Calculated properties

We ran DFT (LDA) on ZrAuGa (#216) and found that its volume is 20 Å^3/atom.
We ran DFT-PBEsol on Ba2LuPO6 (Fm-3m) (+1.6% biaxial strain in the (001) plane) and found that its volume is 13 Å^3/atom.
We ran vdW-DF-cx on AgCuS (#194) (remark: doubtful: it relaxed to a cell whose proportions differ from the given one's by over 8%) and found that its volume is 16 Å^3/atom. In the lab, AgCuS (Pmc21) shows a volume of 17.58 Å³/atom (13 K, diffraction).
We ran MACE-MPA-0 (machine-learned potential) on Sc₂S₃ (#167) and found that its volume is 21 Å^3/atom.
When zinc-blende AlP (F-43m) (-0.8% biaxial strain in the (111) plane) is calculated with DFT (LDA), the volume is 20 Å^3/atom.
When LiNbOsSn (#216) is calculated with N12, the volume is 15 Å^3/atom.
When GaAl₂P₂As (#156) (under uniaxial strain of -1% in the [112̄0] direction) is calculated with DFT-PBEsol, the volume is 21 Å^3/atom.
We ran DFT (r2SCAN) on CsClF6 (R-3) (-1.6% biaxial strain in the (0001) plane) and found that its volume is 17 Å^3/atom.
When Te₅Se (#1) is calculated with DFT (LDA), the volume is 30 Å^3/atom.
When LaScIn₂O₆ (#148) is calculated with DFT (r2SCAN), the volume is 15 Å^3/atom.
When In₂PSb (#160) is calculated with r²SCAN+SOC, the volume is 30 Å^3/atom.
When InSiTe3 (P-31m) (-2.4% uniaxial strain along [1-100]) is calculated with DFT (LDA), the volume is 30 Å^3/atom.